Computed values

Al6P5As (C222) (at 3 GPa) was studied in PET-OMAD-S (machine-learned potential), where its average lattice thermal conductivity at 300 K equals 37.38 W m-1 K-1 and its lattice thermal conductivity (κxx + κyy + κzz)/3 at 300 K with one isotope per element equals 37.38 W m-1 K-1.
Ti4Pt3Cu (Pmmm) was studied in DFT (r2SCAN), where its density equals 11.66 g/cc, its average nearest-neighbor distance equals 2.736 Å, its cell length a equals 3.850 Å, its cell length b equals 3.947 Å, its cell parameter along the c axis equals 7.876 Å and its mean bond length between the Pt site and its 8 nearest neighbours equals 2.749 Å.
MoSi5C6 (P3m1) was studied in GFN1-xTB (tight binding), where its average volume per atom equals 11.7 Å³/atom.
When Ba2BiTaO6 (R-3) is measured, the band gap is 3.2 eV (film, 40 nm, optical absorption). rhombohedral Ba2BiTaO6 (biaxially strained by +1% in the (10-10) plane) was studied in hybrid DFT (HSE06) (remark: doubtful: the cells may differ in a second way, such as a distortion that only some of them made, so their differences needn't come from the stated change), where its computed band-gap energy equals 3.52 eV.
Experiment gives PbTiO3 (P4mm) a refractive index of 2.75 (tetragonal, at 589 nm). Within HSE06+BSE, tetragonal perovskite PbTiO3 is found to have a refractive index at 589 nm including excitonic effects of 2.590.
Mg2Zn4TeSSe4 (C2/m) was studied in PET-MAD-S 1.6 (machine-learned potential), where its average volume per atom equals 19.9 Å³/atom.
Sb3Al2N5 (I-4m2) was studied in DFT (PBEsol), where its N(E) within ~0.2 eV of EF equals 0.230 states/eV per atom.
Within DFT (r2SCAN), chalcopyrite MgSiN2 (I-42d) (+1% biaxial strain in the (001) plane) is found to have a relative change in the (001) interplanar spacing of -1.546 %.
Within SCAN+rVV10, TaNi3 (Fmmm) is found to have a computed band-gap energy of 0.00 eV.
Within PET-MAD-S 1.6 (machine-learned potential), LaHfSbO6 (P312) is found to have an average volume per atom of 14.4 Å³/atom.
SrGeV2O8 (C2/m) was studied in DFT (PBEsol) (remark: without LO-TO splitting), where its highest optical phonon frequency at Γ equals 959 cm-1.
Within DFT (PBEsol), La2CrMoO8 (C2) (remark: without LO-TO splitting) is found to have a highest optical phonon frequency at Γ of 814 cm-1.
W4S3Se5 (P3m1) (biaxially strained by -1.2% in the (0001) plane) was studied in r2SCAN+D3(BJ), where its average volume per atom equals 19.1 Å³/atom.
NiAgCu2 (I-4m2) was studied in r2SCAN+rVV10, where its computed band-gap energy equals 0.00 eV.
Within DFT (PBEsol), Cs2FeCdC6N6 (Fm-3m) (at 4 GPa) is found to have a computed band-gap energy of 4.50 eV.
When ZnO (hexagonal) is measured, the band gap is 3.2 eV (300 K, direct). ZnO (P3m1) was studied in DFT (PBEsol), where its computed band-gap energy equals 0.61 eV.